r²SCAN gives zirconium diphosphide (Pnma, No. 62) an E_form of -1.08 eV atom⁻¹.
a learned potential, at 300 K with vibrations, on a structure that the potential relaxed and DFT didn't predicts that CoZr2 (I4/mcm, No. 140) has a V(300 K) from an ML potential including phonons of 18.37 A^3/atom. In the lab, CoZr2 (I4/mcm) shows a volume of 18.62 Å³/atom (diffraction).